Computed values

- AlB2-type chromium diboride in P6/mmm, #191: PBEsol density of states within about 0.2 eV of the Fermi energy 0.850 states/eV per atom, average vF 2.663 10⁵ m/s, spin polarization around the Fermi energy 57.51 %, largest on-site spin moment 0.631 μB [experimental value: ordered moment = 0.5 μB (for Cr, in a cycloidal order, by neutron scattering, on a very thin sample)]
- Gd2Pd2In in P4/mbm, (100) surface, 3.8 Å film: HSE06 (remark: doubtful: it includes the strain energy of another functional's geometry) surface energy σ 1.24 J/m²
- NiPtTi₆Si₈ in Pm, #6, neutral antisite platinum on the silicon sublattice (site 4 of 8), 32-atom cell, from the pure elements: LDA (remark: doubtful: it includes the strain energy of another functional's geometry) defect formation energy -0.54 eV
- Mg₁₅Si in P6̄m2, #187, neutral magnesium vacancy (site 5 of 5), 48-atom cell, Si-rich: OFR2 (remark: doubtful: it includes the strain energy of another functional's geometry) defect formation energy 0.79 eV
- Ti₄HfN₅ (110) surface in I4/mmm, #139, 4.3 Å film: TM electron work function 2.76 eV
- Sc₁₂SbAsSe₁₀ in C2/m, #12: PBEsol density of states within about 0.4 eV of the Fermi energy 0.556 states/eV per atom, mixing energy relative to Sc₆AsSe₅ and Sc₆SbSe₅ in the C2/m structure 1.615 meV per atom
- Ge₂Si₇C in R3m, #160, neutral silicon vacancy (site 5 of 7), 30-atom cell: HSE06 density of states within about 0.4 eV of the Fermi energy 0.178 states/eV per atom
- Hg₄CdTe₅ in I4̄m2, #119: PBEsol (remark: without LO-TO splitting) ω_max(Γ) 147 cm⁻¹ [experimental value: Hg0.8Cd0.2Te (alloy, F-43m): highest zone-centre phonon = 153.7 cm⁻¹ (film, 30 K, far-infrared reflectivity)]
- SnZn₂GeO₆ in R3, #146: LDA cell volume per atom 10.2 Å3/atom
- PtRuTa₂ in C2/m, #12: r2SCAN lattice parameter a 9.310 angstrom, b 5.710 angstrom, c-axis length 4.838 angstrom, theoretical density 17.01 g cm⁻³, nearest-neighbor distance averaged over all atoms 2.712 angstrom, β (conventional cell) 92.33 deg
- Al₄Ni₁₆Nb₃Ta in P4̄3m, #215: r2SCAN+rVV10 cell volume per atom 12.1 Å3/atom
- Nb3W4Mo in P4mm: PBEsol density of states within about 0.2 eV of the Fermi energy 0.561 states/eV per atom, G_Hill 100.3 GPa, E_VRH 266.4 GPa, c11 435.2 GPa, c12 177.8 GPa, c13 170.6 GPa
- ZnNi₂Ca₂ (100) surface in Immm, #71, 8.2 Å film: r2SCAN+rVV10 surface energy σ 1.16 J/m²
- Al₃Ga₂PAs₄ in Imm2, #44: PET-MAD-S 1.6 (machine-learned potential) Debye temperature from elastic constants 372.7 K
- La2Pd2PAsO2 in P4mm, neutral La vacancy (site 1 of 2), 32-atom cell: PBEsol density of states within about 0.4 eV of the Fermi energy 0.341 states/eV per atom
- Ti3Nb3GeSi2 in P-62m, (10-10) surface, 5.9 Å film: HSE06 density of states within about 0.2 eV of the Fermi energy 0.889 states/eV per atom
- VTiO₄ (010) surface in P2₁/m, #11, 9.2 Å film: HISS largest on-site spin moment 0.802 μB
- Ga₂Te₅ (digallium pentatelluride) in C2/m, #12: r2SCAN+D4 directionally averaged hole effective mass (harmonic mean) 0.305 m_0
- InSiTeS₂, free-standing 2D crystal: r2SCAN electron affinity (EA) 4.29 eV
- Cu₄HfY (101) surface in P4/mmm, #123, 9.3 Å film: HSE06 calculated electronic band gap 0.00 eV
- TiAl3-type InPd₃, indium-site rhenium, 1 in 8: HSE06 substitution energy E_sub 3.61 eV
- ZrNb2CN2 in P-3m1: r2SCAN density of states within about 0.2 eV of the Fermi energy 0.386 states/eV per atom
- Ta9Ni2S6 in P-62m, Se substituting for S (4-fold site), 16.7% Se: OFR2 density of states within about 0.4 eV of the Fermi energy 0.484 states/eV per atom
- InGeO₃ in P3̄1m, #162, germanium-site antimony, 1 in 6: r2SCAN lattice parameter a 5.380 angstrom, c-axis length 6.128 angstrom, mean dopant-site bond length (CN = 3) 1.954 angstrom, relative change in volume per atom 4.825 %
- MgZn3S4 in Cm, Hg substituting for Zn (site 1 of 3), 1 in 12: r2SCAN+D4 substitution energy E_sub 1.64 eV
- MoW₂ZrS₈ in Cm, #8, neutral sulfur vacancy (site 4 of 4), 24-atom cell: r2SCAN+D3(BJ) (remark: doubtful: the average over energy may be far from the value at the Fermi level itself, and can even change the other way) density of states within about 0.4 eV of the Fermi energy 0.249 states/eV per atom
- m-lanthanum orthoniobate: DD-RSH-CAM calculated widest DOS gap near the Fermi level EF 6.380 eV, calculated energy separation between the highest filled and lowest empty states 6.380 eV [experimental value: band gap = 4.35 eV (monoclinic fergusonite, powder, UV-vis diffuse reflectance)]
- GaInAs₂ (100) surface in P4̄m2, #115, 18.7 Å film: HSE06 electron affinity (EA) 4.09 eV
- IrF₄ (iridium(IV) fluoride) in Fdd2, #43, (100) facet, 9.4 Å film: PBEsol E_vac − E_VBM 7.28 eV
- CuIr₂Mg₃ in Cmmm, #65: LDA density of states within about 0.2 eV of the Fermi energy 0.231 states/eV per atom
- Al₄CoRh₅, thin film exposing the (110) face, about 8 Å thick, with Ni for the outermost Al: PBEsol density of states within about 0.2 eV of the Fermi energy 1.413 states/eV per atom, spin polarization around the Fermi energy -36.83 %, largest on-site spin moment 2.108 μB
- Mo₇Nb in P4/mmm, #123, niobium-site tantalum, 1 in 4: HSE06 (remark: doubtful: it includes the strain energy of another functional's geometry) substitution energy E_sub -0.15 eV